[r²SCAN+rVV10] Bi₂Se₃ (space group Fddd): formation energy = -0.41 eV/atom [experimental value: Bi2Se3 (R-3m): formation enthalpy -139.6 kJ/mol (powder, 298 K, EMF of concentration cells)]
[r2SCAN] RhAsTe (space group P2₁3): formation energy = -0.55 eV/atom
[PBEsol] GaZnLi₂ (space group F-43m), wavelength: 555, thickness: 10: least plasma energy over polarisations = 7.31 eV, ratio of the second-greatest to the greatest of the three principal plasma energies = 1, width of the clear window above the lowest plasmon = 0.14 eV, reflectance at 555 nm = 11 %, plasmonic quality −ε1/ε2 at 555 nm = 0.00, lightness L* = 59
[r2SCAN] BiNbO4 (space group P2/c): density = 7.66 g/cm³, energy above competing phases = 17 meV/atom, cohesive energy = 5.63 eV/atom [experimental value: BiNbO4 (phase not stated): density 7.297 g/cm³ (from XRD lattice parameters)]
[r2SCAN] PdMoZr₂ (space group Fm-3m): volume = 18.4 Å³/atom
[r2SCAN] LiSi₈ (space group Cm): volume = 18.4 Å³/atom
[r²SCAN+rVV10] HfGeS (space group P4/nmm): magnetic moment = 0.00 μB/atom
[r²SCAN+D4] NO₂ClF₄ (space group C2/m): field gradient Vzz at Cl = -75.98 10²¹ V/m², asymmetry η of the gradient at Cl = 0.00, quadrupole resonance frequency of ³⁵Cl = 75.05 MHz, quadrupole coupling of ³⁵Cl = 150.10 MHz
[r2SCAN] CaNi3Zn2 (space group P-62m): volume = 14.6 Å³/atom
[r²SCAN+rVV10] Ta2OsPdSn2 (space group P-4m2): magnetic moment = 0.00 μB/atom
[r²SCAN+rVV10] Tl2MoO4 (space group P212121): energy above competing phases = 7 meV/atom
[r²SCAN+rVV10] InLa₃SrSe₃ (space group Pm-3m), element: La: field gradient Vzz at La = -8.29 10²¹ V/m², asymmetry η of the gradient at La = 0.00, quadrupole coupling of ¹³⁹La = 41.27 MHz, frequency of ¹³⁹La's highest NQR line = 8.84 MHz
[r²SCAN+rVV10] Si₂CN₄ (space group Aea2): formation energy = -0.80 eV/atom
[HSE06] Cr₂K₂O₇ (space group C2/m): calculated least direct gap = 4.18 eV
[r2SCAN] Rh₄Ru₂Mo₃B₆ (space group P1): formation energy = -0.34 eV/atom
[HSE06] Cu₂CsP (space group P4/nmm): calculated least direct gap = 0.99 eV
[HSE06] AuCuS (space group Fd-3m): calculated band gap = 2.66 eV
[r²SCAN+rVV10] SnClF (space group Pnma): magnetic moment = 0.00 μB/atom
[r2SCAN] AlSrGeH (space group P3m1), temperature: 300, doping: 19: conductivity mass with 10¹⁹ electrons per cm³ at 300 K = 0.31 mₑ, complexity factor with 10¹⁹ electrons per cm³ at 300 K = 9.8, peak power factor with electrons at 300 K for 10 fs = 20.4 μW/(cm K²), peak power factor with electrons at 300 K for 10 fs along the best axis = 27.9 μW/(cm K²), ratio of the best axis's peak power factor with electrons at 300 K to the worst axis's at that doping = 5.2, conductivity mass with 10¹⁹ holes per cm³ at 300 K = 0.62 mₑ
[r2SCAN] AlNa₂BS₄ (space group I-42m): formation energy = -0.98 eV/atom
[Boltzmann equation in r²SCAN] MgB₈O₆ (space group C2/m), temperature: 300: mean lattice thermal conductivity at 300 K by the Boltzmann equation in r2SCAN = 20.05 W/(m K)
[HSE06] Nb₂O₃BrCl₃ (space group Pna2₁): calculated band gap = 3.21 eV
[r2SCAN] Hf₄Cs₈AsF₂₁ (space group P321): formation energy = -3.47 eV/atom
[HSE06] CuTeCl (space group Cmcm): calculated least direct gap = 0.46 eV [experimental value: CuTeCl (I41/amd): optical gap 1.4 eV (single crystal, 298 K, spectral reflectance)]
[r²SCAN+rVV10] BaSiN₂ (space group Cmce): electron effective mass = 0.97 m_e
[r2SCAN] RhAsSe (space group P213): share of the lattice thermal conductivity that is tunnelling between modes at 300 K by the Boltzmann equation in r2SCAN = 1 %, ratio of the best direction's lattice thermal conductivity to the worst's at 300 K by the Boltzmann equation in r2SCAN = 1.00, lattice thermal conductivity in its worst direction at 300 K by the Boltzmann equation in r2SCAN = 26.52 W/(m K), mean width of the phonons, as a share of their frequency, at 300 K by the Boltzmann equation in r2SCAN = 0.2 %, lattice thermal conductivity in its best direction at 300 K by the Boltzmann equation in r2SCAN = 26.52 W/(m K), free path beyond which half of the heat is carried at 300 K by the Boltzmann equation in r2SCAN = 67.5 nm
[r2SCAN] KIrS2 (space group R-3m): density = 6.14 g/cm³, cohesive energy = 4.35 eV/atom
[PBEsol] β-Ta₂N: volume = 13.1 Å³/atom
[r²SCAN, with a core hole] Bi₂Pt₃Te₂ (space group R-3m), element: Pt: mean Pt 4f7/2 binding energy with a core hole = 71.68 eV, range of the Pt 4f7/2 binding energies over the sites = 0.86 eV
[r²SCAN+rVV10] KI (space group Cmcm): density = 3.42 g/cm³, energy above competing phases = 36 meV/atom, cohesive energy = 2.85 eV/atom [experimental value: KI (Fm-3m): density 3.12 g/cm³ (293 to 298 K), cohesive energy 2.7 eV per atom]
[r2SCAN] Rb₂SiP₂ (space group Ibam): electronic permittivity by r2SCAN = 4.98
[r²SCAN+rVV10] Sn₂Cs₂O₃ (space group Pm-3m): calculated band gap = 2.12 eV